First-principles data

formula; symmetry; system; measured; functional; volume [Å³/atom]
RbGaCuAs2; P-4m2; at 8 GPa; -; GGA-PBE; 23
As4Cu3Mg3; P-43m, #215; biaxially strained by +3% in the (001) plane; -; GGA-PBE; 21
Hf3N8Sn3; R-3m, #166; biaxially strained by +2% in the (11-20) plane; -; GGA-PBE; 14
2H-CSi; P6_3mc, #186; -; volume 10.34 Å³/atom (diffraction); PW91; 11
MgAg2In; Fm-3m; -; -; r²SCAN; 19
HfMoN3Ru; I4mm, #107; at a pressure of 4 GPa; -; GGA-PBEsol; 10
MgO2Sn; P4mm, #99; -; -; r²SCAN+rVV10; 17
SeTeV; P3m1, #156; -; -; PBE+D3(BJ); 21